Calculated properties

## Na3In2As3 (Pmmn)
r2SCAN results
ΔE_f: -0.5 eV per atom

## monoclinic Zn3PI3 (Pm, #6)
r2SCAN+rVV10 results
lowest optical phonon frequency at Γ: 39 cm^-1
maximum phonon frequency ω_max at Γ (with NAC): 399 cm^-1
mean polar phonon frequency: 88 cm^-1

## hexagonal lanthanum sesquioxide (P6_3/mmc, #194)
r2SCAN results
cell volume per atom: 17 Å^3/atom
experimental value: La2O3 (Ia-3): volume 18.62 Å³/atom (diffraction)

## tetragonal K2OsO2Cl4(112) (I4/mmm, #139)
r2SCAN+rVV10 results
surface formation energy: 0.2 J m-2

## tetragonal Sr2MgO2F2 (I4/mmm, #139)
r2SCAN results
mass density: 4.46 g/cc
decomposition energy (negative if stable): 100 meV atom⁻¹

## C15 LaRh2 (Fd-3m)
linear response in r2SCAN results
e-ph coupling parameter λ from the r²SCAN meta-GGA: 0.31

## tetragonal LaZn2Ga2 (I4/mmm, #139)
r2SCAN results
mass density: 6.96 g/cc
decomposition energy (negative if stable): 38 meV atom⁻¹
atomisation energy per atom: 3.06 eV per atom
Fermi-level density of states: 0.32 per eV per atom

## cubic TaRuP (F-43m, #216)
HSE06 results
calculated E_g: 1.2 eV